## chalcopyrite-type ZnGeP2
rVV10 results
atomic volume: 20.8 Å³/atom
experiment: volume = 20.05 Å³/atom (diffraction)

## CeNiC2 in Amm2
RPBE results
elastic constant C33: 215 GPa
elastic constant C44: 100 GPa
elastic constant C66: 61.7 GPa

## cubic perovskite BaTiO3
rVV10 results
rigidity modulus μ of the isotropic aggregate: 108 GPa
Young's modulus (isotropic average): 266 GPa
isotropic transverse contraction ratio: 0.234
elastic constant C11: 288 GPa
elastic constant C12: 106 GPa
elastic constant C13: 106 GPa
experiment: Young's modulus = 120 GPa (cubic, ceramic, above Tc), C11 = 214 GPa (cubic), C12 = 140 GPa (cubic); BaTiO3 (P4mm): Poisson's ratio = 0.3 (ceramic, poled, 5.55 g/cm3); BaTiO3 (tetragonal, P4mm): shear modulus = 67 GPa (polycrystal, 293 K)

## β-KBiSe2
HSE06 results
length of lattice vector a: 4.270 Å
c lattice constant: 23.158 Å
experiment: a = 4.264, c = 23.029 Å (298 K, synchrotron powder diffraction)

## Heusler Ni2MnSn in Fm-3m
B3LYP results
length of lattice vector a: 6.130 Å
experiment: a = 6.046 Å (L2_1 Heusler austenite)

## MnP-type PdGe
revPBE results
length of lattice vector a: 5.896 Å
lattice parameter b: 3.583 Å
c lattice constant: 6.392 Å
experiment: a = 5.782, b = 3.481, c = 6.259 Å (diffraction, on the paper's own axes)

## cubic BP
LDA results
ω_TO(Γ): 822 cm^-1
experiment: zone-centre TO phonon = 799 cm⁻¹ (zincblende)

## chalcopyrite CuInSe2 in I-42d
r2SCAN+D3 results
bulk modulus B: 64 GPa
experiment: bulk modulus = 75 GPa

## perovskite NaMgF3 in Pnma
r2SCAN+D4 results
bulk modulus B: 79 GPa
experiment: bulk modulus = 75.7 GPa (orthorhombic perovskite, 298 K, adiabatic, isotropic average)

## CoGa3 in P42/mnm
r2SCAN+D3 results
atomic volume: 15.0 Å³/atom
experiment: volume = 15.64 Å³/atom (diffraction)

## thortveitite-type Mn2P2O7 in C2/m
PBE+D3 results
remark: D3 may have made this false
site-resolved spin magnetic moment of Mn: 4.12 Bohr magnetons

## KFeO2 in Pbca
HSE06 results
theoretical E_g^dir: 4.76 eV